Simulation summary

Task: estimate the PBEsol result for Ni5Y [P6/mmm] (biaxial ε_∥ = +3%, (0001) plane).
Answer: N(E) within ~0.2 eV of E_F 1.143 states/eV per atom, degree of spin polarisation around E_F -18.97 %, maximum local spin moment 0.296 μ_B, strain energy 20.77 meV/atom and mean biaxial stress (tension positive) 8.018 GPa

Task: estimate the PBE result for K3MoF6 (potassium hexafluoromolybdate(III)) [Fm-3m] (at p = 5 GPa).
Answer: magnetic moment per atom 0.30 μB per atom

Measurements on ZrSiO4 (I41/amd) find a volume of 10.93 Å³/atom (diffraction).
Q: What does PBEsol give for ZrSiO4 [P321]?
A: The volume is 20.5 Å³ per atom.

Task: estimate the PBE result for NbVHfN3 [Imm2] (at p = 16 GPa).
Answer: N(E) within ~0.2 eV of E_F 0.430 states/eV per atom

When NiCoFe (Fm-3m) is measured, the shear modulus is 60 GPa (polycrystal). When NiCoFe (fcc, Fm-3m) is measured, the Young's modulus is 162.3 GPa (tensile test).
Task: estimate the MACE-MPA-0 (machine-learned potential) result for NiCoFe [P3m1].
Answer: arithmetic mean of the Voigt and Reuss shear moduli 65.64 GPa, VRH Young's modulus 173.6 GPa, stiffness matrix element C11 278.3 GPa, stiffness matrix element C12 114.3 GPa, stiffness matrix element C13 92.32 GPa and stiffness matrix element C33 309.9 GPa

Q: What does PBEsol give for LaLuO3 (lanthanum lutetium oxide) [P3m1]?
A: The conduction-band effective mass is 1.07 m_e.

Task: estimate the PET-MAD-S 1.6+D3(BJ) (machine-learned potential) result for Pb2Cd3S4Se [Imm2] (+1.5% biaxial strain in the (001) plane).
Answer: strain energy 1.086 meV/atom and mean biaxial stress (tension positive) 0.390 GPa

Q: What does PBE give for Fe2BaS4 [I4/m] ([001] axis strained uniaxially by -0.5%) (remark: doubtful: the average over energy may be far from the value at the Fermi level itself, and can even change the other way)?
A: The N(E) within ~0.2 eV of E_F is 0.797 states/eV per atom.

Task: estimate the mBJ result for NbTlO4 [Cmmm].
Answer: conduction-band effective mass 0.43 m_e

Task: estimate the PBEsol result for Ti2LuCsO6 [Amm2] (at p = 4.5 GPa).
Answer: conduction-band effective mass 1.55 m_e

Task: estimate the LDA result for AlCl3 [R-3] (remark: doubtful).
Answer: m_h* (harmonic average over directions) 2.068 m_e

Q: What does PBE give for LiH (lithium hydride) [Fm-3m] (biaxial ε_∥ = -3%, (111) plane)?
A: The strain energy is 5.311 meV/atom and the mean biaxial stress (tension positive) is -3.752 GPa.

Q: What does r2SCAN give for SrClI [F-43m]?
A: The conduction-band effective mass is 0.62 m_e.

Task: estimate the LDA result for WNbS2Se2 [P3m1] (remark: doubtful).
Answer: N(E) within ~0.4 eV of E_F 0.377 states/eV per atom

Q: What does PBE+D3(BJ) give for SnO (tin monoxide) [Pmn21] (+1.8% shear, axes [001] and [100])?
A: The nearest-neighbor distance averaged over all atoms is 2.154 Å, the distance from tin to the closest atom in its first coordination shell is 2.154 Å and the longest Sn bond length in the first coordination shell is 2.171 Å.

Q: What does PBE give for Fe3Mn [P4/mmm] (biaxial ε_∥ = +2%, (110) plane)?
A: The strain component in the direction normal to (110) is -2.307 %.

Experimentally, GaP (P63mc) has a band gap of 2.19 eV (nanostructure, film, 10 K, photoluminescence excitation).
Task: estimate the HSE06@PBE result for wurtzite gallium phosphide (biaxial ε_∥ = +1%, (0001) plane).
Answer: theoretical E_gap 1.85 eV

Q: What does TPSS give for ZrTaN2 [P4/mmm] (remark: doubtful)?
A: The ⟨v_F⟩ is 9.203 10⁵ m/s.

Experimentally, Pd (Fm-3m) has a shear modulus of 50 GPa, a Young's modulus of 123 GPa (polycrystal, 293 K), a C11 of 227.1 GPa (single crystal, 300 K) and a C12 of 176 GPa (fcc, 298 K).
Q: What does PBEsol give for fcc palladium?
A: The N(E) within ~0.2 eV of E_F is 2.123 states/eV per atom, the ⟨v_F⟩ is 2.968 10⁵ m/s, the arithmetic mean of the Voigt and Reuss shear moduli is 56.80 GPa, the VRH Young's modulus is 155.9 GPa, the stiffness matrix element C11 is 246.5 GPa and the stiffness matrix element C12 is 183.1 GPa.

Task: estimate the PBEsol result for In2PAs [P-4m2] (remark: without LO-TO splitting).
Answer: ω_max(Γ) 311 1/cm

Q: What does PBE give for HgSrPCl [Pmm2]?
A: The conduction-band effective mass is 0.30 m_e.

Q: What does LDA (VWN) give for Re2SeTe3 [P3m1] (remark: doubtful)?
A: The magnetic moment per atom is 0.00 μB per atom.

Task: estimate the MACE-MPA-0 (machine-learned potential) result for InScN2 [R-3m] (biaxial ε_∥ = +2%, (0001) plane).
Answer: volume 12.7 Å³ per atom

Task: estimate the PBEsol result for FeSi-type ruthenium monosilicide (biaxial ε_∥ = +3%, (001) plane).
Answer: strain energy 21.12 meV/atom and mean biaxial stress (tension positive) 8.500 GPa

Q: What does PBE give for α-silicon nitride (biaxial ε_∥ = -1.5%, (0001) plane)?
A: The mean biaxial stress (tension positive) is -7.217 GPa.

Q: What does PW91 give for a sheet of MgBr2 (magnesium bromide) (remark: without LO-TO splitting)?
A: The ω_max(Γ) is 325 1/cm.

Q: What does PBEsol give for Zr3HfO8 [I-42m] (biaxial ε_∥ = +1.5%, (110) plane)?
A: The strain component in the direction normal to (110) is -1.174 %.

Q: What does LDA give for glaserite-type Cr2NaK3O8 ([0001] axis strained uniaxially by -3%)?
A: The strain energy is 4.194 meV/atom and the uniaxial stress (+ tensile, − compressive) is -3.246 GPa.

Q: What does PET-MAD-S 1.6 (machine-learned potential) give for MoTiN [I41md]?
A: The volume is 12.1 Å³ per atom.

Task: estimate the vdW-DF-cx result for B2 ZnAu.
Answer: N(E) within ~0.2 eV of E_F 0.228 states/eV per atom and ⟨v_F⟩ 15.09 10⁵ m/s

Q: What does LDA give for ScFeGe [P-62m]?
A: The volume is 14.3 Å³ per atom.

Task: estimate the HSEsol result for Cd6SSe3Te2 [P3m1].
Answer: theoretical lowest direct band-gap energy E_dir 0.801 eV